Calculated properties

| crystal | symmetry | system | theory | remark | result | experiment |
|---|---|---|---|---|---|---|
| La4GeZrO10 | Amm2, No. 38 | on the lattice of La4HfZrO10 | DFT-HSE06 | - | theoretical energy band gap 4.4 eV | - |
| Cu2ZnO4 | Fd-3m, No. 227 | - | HSE12s | - | highest spin moment of any atom 1.079 Bohr magnetons | - |
| C6Al2Cl10N2S4 | P-1 | - | rVV10 | - | hole effective mass (harmonic mean over directions) 2.651 m₀ | - |
| AlTaNi2 | P4/mmm, No. 123 | - | DFT-HSE06 | without LO-TO splitting | highest-frequency Γ mode without LO–TO splitting 313 cm-1 | - |
| O1-nickel dioxide | - | +1.6% uniaxial strain along [1-100] | HSE06+D3 | - | unit-cell edge length a 2.791 angstrom; density 4.938 g/cc; mean distance to the closest neighbouring atom 1.848 angstrom; distance from nickel to the closest atom in its first coordination shell 1.848 angstrom; longest Ni bond length in the first coordination shell 1.858 angstrom; mean lateral strain ε_lat -0.374 % | - |
| bismuth chloride | Pmmn, No. 59 | - | rev-vdW-DF2 | - | theoretical energy band gap 3.1 eV | - |
| Ti3Mn2Pd | P4/mmm, No. 123 | on the lattice of Hf3Mn2Pd | DFT-PBEsol | - | theoretical energy band gap 0.0 eV | - |
| CdHgS2 | Cm, No. 8 | - | MACE-MPA-0 (machine-learned potential) | - | volume per atom 27 Å3/atom | - |
| Li10SiP2Se12 | P42mc, No. 105 | - | HISS | - | theoretical smallest direct gap 2.995 eV | - |
| CsCrSO6 | P312 | on the lattice of CsMoSO6 | DFT-HSE06 | - | highest spin moment of any atom 1.437 Bohr magnetons | - |
| Bi2Se2Te | R3m | +2% biaxial strain in the (0001) plane | MGGAC | - | theoretical smallest direct gap 0.845 eV | unstrained Bi2Se2Te (alloy, R-3m): band gap = 0.25 eV (ARPES at 10-80 K) |
| CsLaSTe | R3m, No. 160 | -3.6% biaxial strain in the (0001) plane | WC | - | theoretical smallest direct gap 1.710 eV | - |
| Fe2PtPdNi4 | Pmm2, No. 25 | - | LAK | doubtful: it includes the strain energy of another functional's geometry | enthalpy of formation -0.2 eV/atom | - |
| lacunar spinel Nb4GaS8 | - | at 8 GPa | GFN1-xTB (tight binding) | - | volume per atom 16 Å3/atom | Nb4GaS8 (F-43m) at ambient pressure: volume = 19.14 Å³/atom (293 K, diffraction) |
| HfNi2Si2 | I4/mmm, No. 139 | - | PET-OMAD-S (machine-learned potential) | - | volume per atom 13 Å3/atom | - |
| LaFeGa5 | P4/mmm, No. 123 | - | optB88-vdW | not the ground state; doubtful | N(E) within ~0.2 eV of EF 0.470 states/eV per atom | - |
| GdAgOSe | P4/nmm, No. 129 | - | DFT-PBEsol | without LO-TO splitting | highest-frequency Γ mode without LO–TO splitting 472 cm-1 | - |
| Li6PS5Cl argyrodite | - | - | SevenNet-0 (machine-learned potential) | - | enthalpy of formation -1.1 eV/atom | - |
| Y2PdMn3Al4 | P-4m2, No. 115 | - | DFT-PBEsol | without LO-TO splitting | highest-frequency Γ mode without LO–TO splitting 357 cm-1 | - |
| In3Al4As6Sb | Imm2, No. 44 | - | PET-MAD-S 1.6 (machine-learned potential) | - | enthalpy of formation -0.5 eV/atom | - |
| ZrRhGa | Pnma, No. 62 | - | vdW-DF-cx | - | enthalpy of formation -0.8 eV/atom | - |
| Cu7Al | I4/mmm, No. 139 | - | DFT-PBEsol | - | N(E) within ~0.2 eV of EF 0.278 states/eV per atom | - |
| InLiS | R-3m, No. 166 | - | DFT-r2SCAN | - | density 3.585 g/cc; mean distance to the closest neighbouring atom 2.390 angstrom; unit-cell edge length a 6.286 angstrom; length of lattice vector c 24.99 angstrom; mean Li-site bond distance (CN = 2) 2.228 angstrom | - |
| Zr8CoNiGa2 | P422, No. 89 | - | DFT-r2SCAN | - | density 7.031 g/cc; mean distance to the closest neighbouring atom 2.716 angstrom; unit-cell edge length a 6.587 angstrom; length of lattice vector c 5.371 angstrom; mean Co-site bond distance (CN = 10) 2.722 angstrom | - |